Calculated properties

We ran PBE on Ga2AlAs3 in Cm (-0.5% uniaxial strain along [100]) and found that its first-shell As bond distance (max.) is 2.501 Å and its average Poisson strain is 0.117 %.

We ran r2SCAN+rVV10 on PtS2 in P-3m1 (+2% biaxial strain in the (0001) plane) (remark: doubtful: it relaxed to a cell whose proportions differ from the given one's by over 8%; without LO-TO splitting) and found that its highest Γ-point phonon frequency is 334 1/cm. When PtS2 (P-3m1) is measured, the highest zone-centre phonon is 343 cm⁻¹ (film, Raman).

When ordered AlP0.4As0.6 in R3m is calculated with r2SCAN, the enthalpy of formation is -0.67 eV atom⁻¹.

We ran r2SCAN+rVV10 on Al4Ce in I4/mmm and found that its maximum local spin moment is 0.886 μ_B.

We ran r2SCAN on TiF2 in Fm-3m and found that its calculated density is 4.191 g/cm^3, its mean nearest-neighbour (NN) spacing is 2.227 Å, its unit cell dimension a is 5.143 Å and its ⟨d_NN⟩ (F site, 4-fold coordination) is 2.227 Å. In the lab, it shows a = 5.155 Å (diffraction). In the lab, TiF2 (phase not stated) shows a density of 3.7 g/cm³.

We ran PBEsol on ordered Ge2.5Si0.5N4 in F-43m (-3% biaxial strain in the (001) plane) and found that its atomic volume is 9.3 Å^3/atom.

When Mn6NbO12 in R-3 is calculated with PBE+U, the atomic volume is 10.8 Å^3/atom.

When CoNiCu in I4mm (+1% uniaxial strain along [110], other dimensions held) is calculated with PET-OMat-S (machine-learned potential), the E_strain is 0.787 meV/atom and the applied uniaxial stress (σ > 0 for tension) is 2.270 GPa.

We ran LDA on HgSSnTe in Pmm2 and found that its atomic volume is 26.4 Å^3/atom.

We ran PBEsol on WCuAl4 in Cmme and found that its calculated density is 6.082 g/cm^3, its mean nearest-neighbour (NN) spacing is 2.566 Å, its unit cell dimension a is 5.052 Å, its b-axis length is 8.942 Å, its cell length c is 8.589 Å and its ⟨d_NN⟩ (W site, 2-fold coordination) is 2.526 Å.

We ran PET-OMat-S (machine-learned potential) on FePd in R-3m and found that its atomic volume is 13.9 Å^3/atom.

We ran r2SCAN on Mg2O3Zn in P-6m2 and found that its atomic volume is 11.1 Å^3/atom.